First-principles data

[hybrid DFT (HSE06)] tetragonal BiGa2S4 (P4/nnc, #126): theoretical energy gap = 3.30 eV
[hybrid DFT (HSE06)] monoclinic Na3LiPu2S6 (C2/m, #12): theoretical energy gap = 1.57 eV
[hybrid DFT (HSE06)] CsAlH5As3O12 (Cc): theoretical energy gap = 5.76 eV
[hybrid DFT (HSE06)] triclinic RbSbClF3 (P-1, #2): theoretical energy gap = 5.26 eV
[hybrid DFT (HSE06)] IrWTe4 (Cm): theoretical energy gap = 0.67 eV
[hybrid DFT (HSE06)] monoclinic NaTlBaO3 (C2/c, #15): theoretical energy gap = 2.41 eV
[hybrid DFT (HSE06)] tetragonal AgBi2CuO2S2 (P-4m2, #115): theoretical energy gap = 1.40 eV
[r2SCAN+rVV10] Rb7NbAs4 (Pmn21): theoretical energy gap = 1.32 eV; vs observed: band gap = 1.8 eV
[hybrid DFT (HSE06)] rhombohedral In2AlMoO6 (R3, #146): theoretical energy gap = 1.61 eV
[hybrid DFT (HSE06)] monoclinic C11H14BCoF4 (Cc, #9): theoretical energy gap = 4.07 eV
[hybrid DFT (HSE06)] Rb6AlAs3 (P21/m): theoretical energy gap = 0.92 eV
[hybrid DFT (HSE06)] Na4Ba2SrAs4 (Immm): theoretical energy gap = 0.71 eV
[hybrid DFT (HSE06)] trigonal FePtPaO6 (P-31c, #163): theoretical energy gap = 2.83 eV
[hybrid DFT (HSE06)] triclinic Li3Pu2Cl8 (P-1, #2): theoretical energy gap = 0.42 eV
[hybrid DFT (HSE06)] monoclinic Na7BiO6 (C2/m, #12): theoretical energy gap = 2.76 eV
[DFT (r2SCAN)] tetragonal Y2ScCu (P4mm, #99): theoretical energy gap = 0.00 eV
[r2SCAN+rVV10] monoclinic SrSb5 (C2/m, #12): theoretical energy gap = 0.00 eV
[hybrid DFT (HSE06)] tetragonal AgCu2GaS4 (I-42m, #121): theoretical energy gap = 0.00 eV
[hybrid DFT (HSE06)] orthorhombic WOF3 (P212121, #19): theoretical energy gap = 1.17 eV
[DFT (r2SCAN)] hexagonal Hf2SnP (P63/mmc, #194): theoretical energy gap = 0.00 eV
[hybrid DFT (HSE06)] SrAg2Te2 (C2/c): theoretical energy gap = 1.74 eV
[GW (G0W0@r2SCAN)] cubic Bi2Pt2O7 (bismuth platinate) (Fd-3m, #227): theoretical energy gap = 1.93 eV
[DFT (r2SCAN)] ZnBe2Cl6 (C2/c): theoretical energy gap = 5.62 eV
[hybrid DFT (HSE06)] triclinic RbTl2MnBr6 (P1, #1): theoretical energy gap = 0.81 eV